BiInOS2 [P4/nmm]; rev-vdW-DF2; electron effective mass 0.33 m_e
Gd2Co2B3C [P1]; r2SCAN; volume 13 Å³/atom
TiMoCo3Pt3 [P-4m2]; r2SCAN (remark: doubtful); volume 14 Å³/atom
ZrIrNiSn [R3m], +2.4% uniaxial strain along [11-20], other dimensions held; TASK; calculated band gap 0.0 eV
C20H14N4 [P-1], at 6 GPa; vdW-DF2; hole mass (harmonic mean over directions) 1.382 m_e
Sc6As4TeS [C2/m], +1% uniaxial strain along [001]; PET-MAD-S 1.6 (machine-learned potential); energy relative to the unstrained cell 0.821 meV/atom; uniaxial stress, positive in tension 1.264 GPa
Y4AlS3 [I4/mmm]; LDA; volume 21 Å³/atom
HfPtS4 [P1]; r²SCAN+D3(BJ); electron effective mass 0.79 m_e
MgSc2GeN4 [I-42m], -1.5% uniaxial strain along [100], other dimensions held; r2SCAN; calculated band gap 3.2 eV
Sr2Os4GeP3 [Amm2]; CHGNet 0.3.0 (machine-learned potential); volume 19 Å³/atom
cubic Hf3N4, -3% biaxial strain in the (110) plane; rMS-RPBEl; energy relative to the unstrained cell 29.97 meV/atom; mean in-plane stress, positive in tension -15.12 GPa
Al [R-3m], at 5 GPa; PBEsol; volume 15 Å³/atom [expt.: Al (Fm-3m) at ambient pressure: volume 16.41 Å³/atom (diffraction)]
Y3AuIn5 [P-62m]; PBEsol; bulk modulus 73 GPa
In5Ga3Se8 [P3m1]; MACE-MPA-0+D3(BJ) (machine-learned potential); formation energy -0.5 eV/atom
β-GaS [P63/mmc], +1.5% uniaxial strain along [11-20], other dimensions held; rev-vdW-DF2; calculated band gap 1.3 eV [expt.: unstrained GaS (beta polytype, hexagonal, P63/mmc): band gap 2.59 eV (77 K)]
PdAu2Zn2 [R-3m]; r2SCAN (remark: doubtful: two programs disagree under PBEsol); refractive index at 193 nm 1.368